At the a Pourbaix diagram (r²SCAN, with tabulated energies of ions and oxides) level, Li2Mg2In (R3m) (pH: 7) shows a Gibbs free energy relative to the stable Pourbaix phases at 0 V and pH 7 of 2.82 eV atom⁻¹, a fraction of atoms, not counting oxygen and hydrogen, that pass into solution or the gas phase at pH 7 and a potential of 0 V of 80 % and a volume of O-bearing solid corrosion products normalized to the volume of material consumed (pH 7, 0 V) of 0.6.